Computed values

[rVV10] Pb4Cd2O4BrCl3 (P1), -1.5% biaxial strain in the (010) plane: orientationally averaged effective hole mass (harmonic average) = 1.139 m0, ΔE vs. the undeformed cell = 2.655 meV atom⁻¹, direction-averaged in-plane stress σ_ip (positive for tension) = -1.272 GPa
[DFT (PBEsol)] TaCoPd6 (P-6m2): electronic density of states near the Fermi level (within about 0.2 eV) = 0.813 states/eV per atom, spin polarization near the Fermi level = -60.89 %, highest spin magnetic moment among all atomic sites = 2.070 Bohr magnetons
[HSE06 hybrid DFT] Sr8Te3SeH8 (C2/m): calculated minimum vertical band gap = 2.486 eV
[HSE06 hybrid DFT] Mn2B3 (Cmcm), spins ferromagnetic (remark: doubtful: it includes the strain energy of another functional's geometry): formation energy per atom = -0.03 eV per atom
[r2SCAN meta-GGA] In4PdNi3Sr4 (Pm), (010) plane strained biaxially by +1%: electronic density of states near the Fermi level (within about 0.4 eV) = 0.603 states/eV per atom, direction-averaged in-plane stress σ_ip (positive for tension) = 0.667 GPa
[r²SCAN+SOC] Ta5C3P2 (R-3m): calculated energy band gap = 0.00 eV
[HSE06 hybrid DFT] Ag2Ni7 (P-62m) (remark: doubtful: the cell isn't fully relaxed): magnetic moment = 0.76 μB per atom
[DFT (PBEsol)] NiCu2 (Cmcm): calculated energy band gap = 0.00 eV
[r2SCAN meta-GGA] Ba2FeZnN (P4/mmm) (remark: not the ground state; doubtful): density ρ = 5.732 g/cc, ⟨d_NN⟩ = 2.545 angstrom, length of lattice vector a = 5.775 angstrom, lattice parameter c = 3.560 angstrom, avg. NN distance at the Fe site (2 neighbors) = 1.780 angstrom
[vdW-DF-cx] Pb3Ag2Zn2P4 (P-3m1) (remark: doubtful: it includes the strain energy of another functional's geometry): formation energy per atom = 0.02 eV per atom
[HSE06+D3(BJ)] C6H2Br4 (P21/c): calculated minimum vertical band gap = 4.482 eV
[SCAN+rVV10] Pb2CdSn2S5 (R-3m): calculated energy band gap = 0.44 eV
[r2SCAN meta-GGA] Al3Zn3Zr2 (Pmmm), (100) plane strained biaxially by +1.5%: volume per atom = 17.0 Å^3/atom
[r2SCAN meta-GGA] calcium zirconium trioxide (R-3c): volume per atom = 13.2 Å^3/atom [experiment: CaZrO3 (Pm-3m): volume = 12.99 Å³/atom (diffraction)]
[PET-OMat-S (machine-learned potential)] rock salt lanthanum monoantimonide: formation energy per atom = -1.27 eV per atom [experiment: formation enthalpy = -70.8 kcal/mol (NaCl type)]
[PET-OMat-S (machine-learned potential)] CoIr (I41/amd): B_0 = 182 GPa